Within PBE0@PBE, Ga-site Ge (Ge(Ga)) in chalcopyrite LiGaTe2 (1 in 10) is found to have a theoretical E_LUMO − E_HOMO of 1.242 eV, a net spin magnetization integrated over the cell of 0.988 μB and a maximum atom-resolved spin moment of 0.102 μB.
Within GGA-PBEsol, the (1 0 0) facet of VNbO4 [I-4m2] (3.9 Å film) is found to have a net magnetic moment μ of 0.28 μB per atom.
An atomically thin sheet of Al2BN3 was studied in GGA-PBEsol, where its valence band maximum below the vacuum level equals 5.41 eV.
Within revPBE, the (11-20) surface of GaAlNAs [R3m] (5.3 Å film) is found to have an electron affinity χ of 4.07 eV.
Within GGA-PBEsol, TiSiGe [Fdd2] is found to have a cell length a of 4.879 Å, a lattice constant b of 8.614 Å, a c of 8.360 Å, a crystal density of 5.619 g/cm^3, an average nearest-neighbor distance of 2.568 Å and a shortest nearest-neighbor distance of 2.567 Å.
Within r²SCAN+D3(BJ), the (1 1 0) facet of PbLi2Sn [Fm-3m] (9.9 Å film) (remark: doubtful: it includes the strain energy of another functional's geometry) is found to have a surface formation energy of 0.60 J/m^2.
Within r²SCAN, the (1 0 0) facet of TiWO4 [I-4m2] (5.8 Å film) is found to have a surface formation energy of 1.40 J/m^2.
Within r²SCAN, Ru2ZnGe [P4/mmm] is found to have a cell length a of 2.995 Å, a c of 6.026 Å, a crystal density of 10.45 g/cm^3, an average nearest-neighbor distance of 2.576 Å and a shortest nearest-neighbor distance of 2.553 Å.
ordered Hf1.5Ti0.5SiC3 [P31m] was studied in LDA, where its cell length a equals 6.082 Å and its c equals 4.769 Å.
Within r²SCAN, TaW3GeSi7 [Cm] is found to have a density of electronic states g(E) within roughly 0.4 eV on either side of the Fermi level of 0.196 states/eV per atom.
Within PBE+D3(BJ), the (1 0 0) facet of ordered AgI0.5Br0.5 [P4/nmm] (6.4 Å film) is found to have an electron affinity χ of 4.85 eV.
Within rev-vdW-DF2, rock salt YSb [Fm-3m] (remark: doubtful: it includes the strain energy of another functional's geometry) is found to have a formation energy from the elements of -1.20 eV atom⁻¹. As measured, YSb (Fm-3m) has a formation enthalpy of -249.3 kJ/mol, or -1.292 eV/atom (powder, high-temperature direct synthesis calorimetry).
ordered ZnSn0.5Si0.25Ge0.25O3 [R3] was studied in GGA-PBE, where its crystal density equals 6.268 g/cm^3, its average nearest-neighbor distance equals 1.924 Å, its cell length a equals 5.168 Å, its c equals 27.21 Å, its average distance from Ge to its 6 nearest neighbors equals 1.932 Å and its average distance from Si to its 6 nearest neighbors equals 1.839 Å.
Within r²SCAN, Hf-site Ta (Ta(Hf)) (site 1 of 2) in Ca3Hf3Sn2C2 [P-4m2] (8.33% Ta) is found to have a cell length a of 4.684 Å, a c of 9.378 Å, a ⟨dNN⟩ (dopant site, 2-fold coordination) of 2.416 Å and a volumetric strain based on volume per atom of -0.420 %.
Within HSE06, ordered AlAs0.75P0.25 [P-43m] is found to have a theoretical band gap Eg of 2.01 eV.
A neutral W-on-Se antisite (next to 3 Mo) in WMoSe4 [P-6m2] (24-atom cell, from the pure elements) was studied in r²SCAN (remark: doubtful: it includes the strain energy of another functional's geometry), where its E_f equals 6.06 eV.
The (0 0 1) facet of MnCu5 [P2/m] (6.3 Å film) was studied in GGA-PBEsol, where its workfunction equals 4.74 eV.
Al substituting for Si (site 3 of 6) in SiGe [Pm] (1 in 12) was studied in GGA-PBE, where its cell length a equals 6.885 Å, its lattice constant b equals 3.982 Å, its c equals 9.791 Å, its ⟨dNN⟩ (dopant site, 4-fold coordination) equals 2.449 Å and its volumetric strain based on volume per atom equals 1.275 %.
Within PBE+D3(BJ), an atomically thin sheet of WSTe [Pm] (2 layers) is found to have a density of electronic states g(E) within roughly 0.2 eV on either side of the Fermi level of 0.274 states/eV per atom.
Within GGA-PBEsol, the (11-20) facet of TaWN2 [P3m1] (9.1 Å film) is found to have an average nearest-neighbor distance of 2.000 Å, a slab thickness between the outermost nuclei of 8.038 Å and a shortest nearest-neighbor distance of 1.899 Å.
Within HSE06, the (1 0 0) facet of α-cristobalite SiO2 (5.1 Å film) is found to have a theoretical band gap Eg of 7.42 eV. In the lab, bulk SiO2 (hexagonal, P3121) shows a band gap of 8.9 eV (direct).
Within GGA-PBEsol, K5AuAsP [P63mc] is found to have a crystal density of 3.179 g/cm^3, an average nearest-neighbor distance of 2.939 Å, a cell length a of 5.640 Å, a c of 18.89 Å, a nearest-neighbor distance averaged over As atoms of 2.507 Å and a nearest-neighbor distance averaged over P atoms of 2.364 Å.
NaCl was studied in GGA-PBE, where its average volume per atom equals 22.9 Å³/atom. As measured, it has a volume of 21.99 Å³/atom (293 K, diffraction).
Within rev-vdW-DF2, FeCoNi [P3m1] (remark: doubtful: it includes the strain energy of another functional's geometry) is found to have a formation energy from the elements of 0.04 eV atom⁻¹.
YLuV2O8 [I-4] was studied in PET-OMat-S (machine-learned potential), where its G_Hill equals 56.91 GPa, its Young's modulus E in the Hill approximation equals 150.9 GPa, its maximum zone-centre vibrational frequency of the computational cell equals 801.8 1/cm, its E_mix (ref. LuVO4 and YVO4, both I41/a) equals 1.903 meV per atom, its Poisson's ratio νH in the Hill approximation equals 0.326 and its longitudinal wave velocity of the polycrystalline aggregate equals 6.183 km/s.
Within PET-OMat-S (machine-learned potential), the (11-20) facet of ordered In0.5Ga0.5As0.5Sb0.5 [P3m1] (8.6 Å film) is found to have a surface formation energy of 0.24 J/m^2.
Within PET-OMAD-S (machine-learned potential), the (0 1 0) facet of ordered Mg0.5Zn0.5O [C2/m] (7.5 Å film) is found to have a surface formation energy of 1.92 J/m^2.
InGaS2 [P-3m1] was studied in HSEsol, where its theoretical maximum bandgap in the neighbourhood of the Fermi energy equals 1.820 eV and its theoretical E_LUMO − E_HOMO equals 1.820 eV.
The (0 0 1) facet of MoPt2-type VNi2 (14.8 Å film) was studied in LDA, where its surface formation energy equals 3.25 J/m^2.
The (100) surface of gamma-TiCu [P4/nmm] (9.4 Å film) was studied in RPBE, where its workfunction equals 3.44 eV.
ordered Si0.5Ge0.1Sn0.4 [R3m] was studied in GGA-PBEsol, where its density of electronic states g(E) within roughly 0.4 eV on either side of the Fermi level equals 0.059 states/eV per atom.
Within GGA-PBE, ordered ZnGe0.5Si0.5N2 [Pc] is found to have an average volume per atom of 11.1 Å³/atom.